DFT results

Calculations on SrGa$_{2}$As$_{2}$ (P2$_{1}$/c) with r2SCAN+rVV10 yield a compression modulus of 47 GPa.
With r2SCAN, we obtain for η-W$_{3}$Co$_{3}$N a compression modulus of 298 GPa.
With r2SCAN, we obtain for BiInO$_{4}$ (Cmmm) a compression modulus of 157 GPa.
Calculations on Y$_{2}$GeTe$_{4}$ (C2/m) with r2SCAN+rVV10 yield a compression modulus of 38 GPa.
Calculations on α-neptunium with r2SCAN yield a compression modulus of 157 GPa. Measurements on Np (Pnma) find a bulk modulus of 118 GPa (295 K, energy-dispersive X-ray diffraction in a diamond anvil cell to 52 GPa).
With r2SCAN, we obtain for calcium chromite (Pnma) a compression modulus of 195 GPa. Measurements on it find a bulk modulus of 183 GPa (295 K, synchrotron X-ray diffraction to 16.2 GPa).
With r2SCAN+rVV10, we obtain for AgCdSb (F$\bar{4}$3m) a compression modulus of 72 GPa.
Calculations on Ag2CdSnTe3Se (Cm) with r2SCAN+rVV10 yield a compression modulus of 45 GPa.
Calculations on CdC$_{6}$O$_{2}$N$_{10}$H$_{8}$ (P2$_{1}$/c) with r2SCAN+rVV10 yield a compression modulus of 13 GPa.
With r2SCAN, we obtain for Y$_{2}$RhGe (Amm2) a compression modulus of 91 GPa.
Calculations on KAlO2 (Fd-3m) with r2SCAN yield a compression modulus of 100 GPa.
With r2SCAN+rVV10, we obtain for ZnInAlTe4 (P2/m) a compression modulus of 31 GPa.
Calculations on Gd$_{6}$C$_{3}$Cl$_{5}$ (C2/m) with r2SCAN yield a compression modulus of 52 GPa.
Calculations on YNiIr2Si2 (Imma) with r2SCAN yield a compression modulus of 200 GPa.
With r2SCAN, we obtain for Y$_{8}$C$_{3}$OS$_{4}$ (R$\bar{3}$m) a compression modulus of 113 GPa.
Calculations on Cs$_{4}$As$_{3}$ (Cmcm) with r2SCAN+rVV10 yield a compression modulus of 16 GPa.